Calculated properties

Experiment gives Ni3TeO6 (R3) a formation enthalpy of -1265 kJ/mol (powder, 298 K, transpiration vapour pressure). According to r²SCAN+U, Ni3TeO6 (nickel orthotellurate) [P1] has a formation energy of -1.23 eV/atom.
At the PBE level, Ag12Te5S2 [P6/mmm] shows a formation energy of -0.01 eV/atom.
According to HSE06, BePO3F [P31c] has a formation energy of -2.63 eV/atom.
At the PBE level, Fe3Zr2Si [R-3m] shows a formation energy of -0.53 eV/atom.
According to r2SCAN, Na2CuFe3O8 [P1] has a formation energy of -1.42 eV/atom.
At the r2SCAN level, Na4GeO4 [P1] (no spin) shows a formation energy of -1.79 eV/atom.
At the r²SCAN+rVV10 level, Ar2K3F3 [Immm] shows a formation energy of -2.20 eV/atom.
At the r2SCAN level, ScMn2O5 [Cmcm] shows a formation energy of -2.57 eV/atom.
According to PBE, Na2Cs4Se3 [C2/m] has a formation energy of -1.00 eV/atom.
At the r²SCAN+rVV10 level, GeSeS [Pmm2] shows a formation energy of -0.30 eV/atom.
At the r2SCAN level, Zn3Sr4F14 [P-62m] shows a formation energy of -3.53 eV/atom.
At the r²SCAN+rVV10 level, Cs2Zn3TeS3 [C2/m] shows a formation energy of -1.02 eV/atom.
At the r2SCAN level, Lu2CuO4 [Cmce] shows a formation energy of -2.94 eV/atom.
According to r2SCAN, OsNi2Li3O6 [C2/m] has a formation energy of -1.59 eV/atom.
According to r²SCAN+rVV10, KTaCl6 [I-4] has a formation energy of -1.85 eV/atom.
According to r2SCAN, Cs2HfF6 (cesium hexafluorohafnate) [C2/c] has a formation energy of -3.68 eV/atom.
At the PBE level, AuEuSb [P63/mmc] shows a formation energy of -0.88 eV/atom.
According to r²SCAN+rVV10, FeCsO2 [Ima2] has a formation energy of -1.83 eV/atom.
At the r2SCAN level, ZnRuMg2 [F-43m] shows a formation energy of -0.02 eV/atom.
At the r²SCAN+U level, Fe3NiO6 [P1] shows a formation energy of -1.47 eV/atom.
At the r²SCAN+rVV10 level, ThPO4I [Pca21] shows a formation energy of -2.90 eV/atom.
According to r²SCAN+rVV10, FeRbSeBr2 [Pbcm] has a formation energy of -1.07 eV/atom.
According to r²SCAN+rVV10, CsTl4Br5 [C2/m] has a formation energy of -1.17 eV/atom.
According to r2SCAN, PdMgBiRbO6 [P312] has a formation energy of -1.40 eV/atom.